| Compound | Symmetry | Case | Theory | Result | measured |
|---|---|---|---|---|---|
| Ca2Hf2S3O3 | Fmm2, no. 42 | - | GW (G₀W₀@r2SCAN) | theoretical smallest direct gap 3.216 eV | - |
| Ag2MgSnSTe3 | Cc, no. 9 | - | HISS | theoretical smallest direct gap 1.231 eV; reciprocal of the direction-averaged inverse hole effective mass 0.339 mₑ | - |
| Ba3SiS | Imma | - | SG4 | theoretical smallest direct gap 0.415 eV | - |
| massicot (PbO) | - | at 1 gigapascals | DD-RSH-CAM | theoretical smallest direct gap 3.392 eV | PbO (P4/nmm) at ambient pressure: smallest direct gap 2.84 eV (300 K, optical absorption) |
| LaI3 | - | nanosheet | PBEsol | theoretical smallest direct gap 2.069 eV | - |
| cubic LaAlO3 | Pm-3m, no. 221 | - | r2SCANh | theoretical smallest direct gap 4.924 eV; median optical excitation energy 10.44 eV | LaAlO3 (perovskite, R-3c): band gap 5.6 eV |
| LiSbS2 | Pnma, no. 62 | at 3 gigapascals | GW (G₀W₀@PBEsol) | theoretical smallest direct gap 2.541 eV; median optical excitation energy 5.145 eV | - |
| Au2GaAsSe4 | I-4, no. 82 | using the Ag2GaAsSe4 cell parameters | PBEsol | theoretical smallest direct gap 0.718 eV | - |
| Mg2HgZnSe3S | Cm | - | HSE06 | theoretical smallest direct gap 2.221 eV; reciprocal of the direction-averaged inverse hole effective mass 0.396 mₑ | - |
| K2GeCl6 | I4/m, no. 87 | - | MS-B86bl | theoretical smallest direct gap 2.745 eV | - |
| RbNaTa2O6 | Amm2, no. 38 | - | HSE06@PBE | theoretical smallest direct gap 4.132 eV | - |
| CsKMgPb | P21/m | - | HSE06 | theoretical smallest direct gap 0.560 eV | - |
| C6H12N2Te4Sn | C2/c | - | HISS+SOC | theoretical smallest direct gap 2.365 eV; reciprocal of the direction-averaged inverse hole effective mass 1.065 mₑ | - |
| MgZnSe2 | R3m, no. 160 | - | GW (G₀W₀@HSE06) | theoretical smallest direct gap 3.373 eV | - |
| Mg2Zn3Se3Te2 | Cm, no. 8 | - | r2SCAN | theoretical smallest direct gap 1.975 eV | - |
| VNO5 | P4/nmm, no. 129 | - | HSE06+D3 | theoretical smallest direct gap 3.176 eV; median optical excitation energy 7.887 eV | - |
| ScAlO3 | R-3 | - | HSE06 | theoretical smallest direct gap 6.500 eV | - |
| Cd5Hg2STe6 | Cm, no. 8 | (001) plane strained biaxially by -1.2% | GW (G₀W₀@r2SCAN) | theoretical smallest direct gap 0.953 eV | - |
| In3AsS3 | Cm, no. 8 | (010) plane strained biaxially by -1.5% | HSE06 | theoretical smallest direct gap 1.438 eV; energy relative to the unstrained structure 2.821 meV/atom; mean in-plane stress σ∥ (positive = tensile) -1.026 GPa | - |
| Na3Ag3Sb2 | R-3m, no. 166 | - | HSE06 | theoretical smallest direct gap 1.127 eV; median optical excitation energy 2.816 eV | - |
| AgZn2ScSe4 | Pm, no. 6 | - | HSE06 | theoretical smallest direct gap 1.905 eV | - |
| Pb2GeO4 | Pnma, no. 62 | - | HSE06 | theoretical smallest direct gap 4.076 eV | - |
| Ga2AlAs2Sb | P3m1 | - | B1WC | theoretical smallest direct gap 0.295 eV | - |
| C14H8Se2 | Pbca, no. 61 | at 1 gigapascals | rVV10 | theoretical smallest direct gap 2.258 eV | - |